PET-OMAD-S (machine-learned potential) run on orthorhombic monostrontium ruthenate [Cmcm], under an applied pressure of 5 GPa finished: volume = 11.5 Å³ per atom; vs lab value: SrRuO3 (Pnma) at ambient pressure: volume 12.08 Å³/atom (diffraction)
r²SCAN run on orthorhombic Ba3In2O3Se3 [Imm2] finished: volume = 25.5 Å³ per atom
optB88-vdW run on trigonal HfSSe [P3m1], (0001) in-plane biaxial strain of -3.6% finished: volume = 22.6 Å³ per atom
PBEsol+D3(BJ) run on Na3OCl [Pm-3m], -2% biaxial strain in the (111) plane finished: volume = 16.7 Å³ per atom; vs lab value: unstrained Na3OCl (Pm-3m): volume 18.18 Å³/atom (diffraction)